DFT results

YGaAl3N5 (Imm2, no. 44), +1.5% biaxial strain in the (100) plane, other dimensions held
functional: SevenNet-l3i5 (machine-learned potential)
total energy per atom referenced to zero strain: 6.940 meV per atom
average in-plane stress (tensile positive): 5.907 GPa

niobium monophosphide (I41md, no. 109)
functional: r²SCAN
Debye characteristic temperature from elastic data: 556.9 K

zinc orthosilicate (Cmmm, no. 65)
functional: WC
remark: doubtful
directional harmonic mean hole mass ⟨1/m_h*⟩⁻¹: 1.788 mₑ

InPdAu6 (I4/mmm, no. 139)
functional: LDA
calculated band gap: 0.00 eV

MgLaMn2Al (F222, no. 22)
functional: HSE12s
remark: doubtful
volume per atom: 24.7 A^3/atom

Cs2Ag2Cd2Te3Se (C2, no. 5)
functional: PET-OMAD-S (machine-learned potential)
K_0: 23 GPa

NiB4 (R-3m, no. 166)
functional: MACE-MPA-0 (machine-learned potential)
elastic stiffness coefficient c44: 154.7 GPa
Poisson's ratio (Voigt–Reuss–Hill average): 0.254
polycrystalline P-wave velocity: 9.351 km/s
polycrystalline shear wave velocity: 5.373 km/s
Debye characteristic temperature from elastic data: 913.6 K

Rh2CuNi3 (Cmmm, no. 65)
functional: r²SCAN
remark: without LO-TO splitting
highest phonon wavenumber at q = 0 (without LO–TO splitting): 293 1/cm

Nb2W2CN3 (P3m1)
functional: PET-MAD-S 1.6 (machine-learned potential)
formation energy per atom: -0.68 eV/atom

SrNiCuZn (R3m, no. 160)
functional: PET-OMat-S (machine-learned potential)
K_0: 54 GPa

KHg2GaTe4 (I-42m, no. 121)
functional: r²SCAN
remark: without LO-TO splitting
highest phonon wavenumber at q = 0 (without LO–TO splitting): 213 1/cm

AuLaO2 (R-3m, no. 166)
functional: PET-MAD-S 1.6 (machine-learned potential)
volume per atom: 19.3 A^3/atom

platinum(IV) selenide (R-3m, no. 166), at 2 GPa
functional: optB88-vdW
volume per atom: 22.3 A^3/atom
experiment: PtSe2 (P-3m1) at ambient pressure: volume = 20.18 Å³/atom (diffraction)

ordered CaAs0.25P2.75 (P1, no. 1), -1% biaxial strain in the (100) plane
functional: DSH
calculated band gap: 1.92 eV

TiNbRh4Al2 (Pmm2, no. 25)
functional: r²SCAN
volume per atom: 14.7 A^3/atom

Ba2TaSnO6 (Fm-3m, no. 225)
functional: GGA-PBEsol
Poisson's ratio (Voigt–Reuss–Hill average): 0.300
polycrystalline P-wave velocity: 5.499 km/s
polycrystalline shear wave velocity: 2.941 km/s
Debye characteristic temperature from elastic data: 398.3 K

CsRbLiAlH6 (P3m1, no. 156)
functional: PBEsol+D3(BJ)
calculated band gap: 1.75 eV

K3ScCl6 (R-3, no. 148)
functional: HSE12
calculated band gap: 6.37 eV

SrScRu2Ge2 (P4mm, no. 99)
functional: MS0
formation energy per atom: -0.58 eV/atom

InAl3PAs3 (Pmm2), at 4 GPa
functional: r²SCAN
remark: without LO-TO splitting
highest phonon wavenumber at q = 0 (without LO–TO splitting): 440 1/cm

ZrCuSn (P63mc)
functional: GGA-PBEsol
lowest zone-center optical phonon frequency (negative if imaginary): 90.78 1/cm
phonon-limited basal-plane resistivity at 300 K: 108.6 μΩ-cm
e-ph resistivity at 300 K (I ∥ c): 21.81 μΩ-cm
electron-phonon coupling constant λ: 0.327
electron mean free path at 300 K: 5.946 nm

Cr3Si (Pm-3n)
functional: optB88-vdW
volume per atom: 11.4 A^3/atom
experiment: volume = 11.81 Å³/atom (diffraction)

Ga2AlBSb4 (P-42m, no. 111)
functional: evGW@r²SCAN
calculated band gap: 0.55 eV

InSb3Se4Te2 (R3m)
functional: rVV10
formation energy per atom: -0.23 eV/atom

Ba2CdCaSe4 (P2/m, no. 10)
functional: SevenNet-l3i5 (machine-learned potential)
remark: without LO-TO splitting
highest phonon wavenumber at q = 0 (without LO–TO splitting): 180 1/cm

Cs3RbTeHI (I4mm)
functional: GGA-PBEsol
polycrystalline shear wave velocity: 1.135 km/s
Debye characteristic temperature from elastic data: 107.0 K

Sn2AlNbO6 (Pmm2, no. 25)
functional: HSE12
calculated band gap: 2.39 eV

ordered Sn0.5Ge2.5C (Cmm2, no. 35)
functional: HSE
calculated band gap: 0.00 eV

InAu2AsSe4 (P1, no. 1)
functional: evGW0@r²SCAN
calculated band gap: 1.17 eV

ScZr3Ga2 (P-4m2, no. 115)
functional: r²SCAN
formation energy per atom: -0.46 eV/atom

LaLuV2O8 (I-4m2, no. 119), -0.5% biaxial strain in the (001) plane
functional: rMS-RPBEl
volume per atom: 14.3 A^3/atom

RhInBr6 (C2)
functional: r²SCAN+D3(BJ)
remark: doubtful
directional harmonic mean hole mass ⟨1/m_h*⟩⁻¹: 1.912 mₑ